Computed values

According to r2SCAN, Rb3AuSn4 (Pmmn) has a volume of 39.8 A^3/atom. According to r²SCAN+rVV10, RbZnScS3 (Cmcm, No. 63) has a volume of 23.2 A^3/atom. At the PBEsol level, Ta4GaC3 (P63/mmc, No. 194) shows a volume of 12.5 A^3/atom. According to r2SCAN, MgNb18Ga11 (C2, No. 5) has a volume of 16.9 A^3/atom. At the r2SCAN level, YW15Ru48 (Fmm2, No. 42) shows a volume of 14.2 A^3/atom. At the r2SCAN level, Ti8C3N (R-3m, No. 166) shows a volume of 13.2 A^3/atom. At the r²SCAN+rVV10 level, Bi2In2Se5 (P-3m1, No. 164) shows a volume of 29.4 A^3/atom. At the r²SCAN+rVV10 level, TlGe3SbTe5 (Cm, No. 8) shows a volume of 29.7 A^3/atom. At the r2SCAN level, DyNi2Si2 (I4/mmm, No. 139) shows a volume of 14.7 A^3/atom. According to r²SCAN+rVV10, Rb2K2OCl2 (I4/mmm, No. 139) has a volume of 30.1 A^3/atom. According to r2SCAN, Er2PdSi3 (P6/mmm, No. 191) has a volume of 18.9 A^3/atom. According to r²SCAN+rVV10, Ba2S3 (I41md, No. 109) has a volume of 28.5 A^3/atom. At the r²SCANh level, Bi8OsSb3S16Br4 (P-1) shows a volume of 25.4 A^3/atom. At the r²SCANh level, Mg8Hg7CdZn16S32 (P-42m) shows a volume of 21.7 A^3/atom. According to HSE06, ferroelectric LiTaO3 (R3c) has a volume of 10.5 A^3/atom. In experiments on it, the volume is 10.57 Å³/atom (293 K, diffraction). At the r2SCAN level, YCuSb2 (P4/nmm, No. 129) shows a volume of 22.9 A^3/atom. At the r²SCAN+rVV10 level, Y6GaTe3S2 (C2/m) shows a volume of 25.7 A^3/atom. At the r²SCAN+rVV10 level, BaIn2Te4 (I422, No. 97) shows a volume of 37.4 A^3/atom. According to r2SCAN, double perovskite Sm2NiMnO6 has a volume of 11.1 A^3/atom. At the r²SCAN+U level, Mn2VSbO6 (P21/c, No. 14) shows a volume of 10.8 A^3/atom. According to r2SCAN, LiRhCu2 (Cmmm, No. 65) has a volume of 12.3 A^3/atom. According to r²SCAN+rVV10, Bi2In3GaS9 (P21/m, No. 11) (treated as non-magnetic) has a volume of 23.4 A^3/atom. At the r2SCAN level, Y6SnS4 (Cmcm, No. 63) shows a volume of 23.5 A^3/atom. At the PBEsol level, NaHf3N4 (P63/mmc, No. 194) shows a volume of 12.2 A^3/atom.